Computed values

Compound	Space group	Case	Functional	Remark	Result	lab value
chalcopyrite ZnGeAs2	I-42d	-	DFT-PBE	-	lowest optical phonon at the zone centre (negative if imaginary) 66.14 cm⁻¹	-
ZnMgO2	R3m	-	PET-MAD-S 1.6 (machine-learned potential)	-	volume 11.8 Å³ per atom	-
AlSb	F-43m	-	DFT-PBE	doubtful	mean electron mass 0.17 electron masses	electron mass 0.3 m_e (mean value)
perovskite VYO3	Pnma	starting from the orthorhombic Pnma phase	DFT-PBE	-	calculated band gap 0.00 eV	band gap 1.7 eV (perovskite, single crystal, RIXS at O K edge)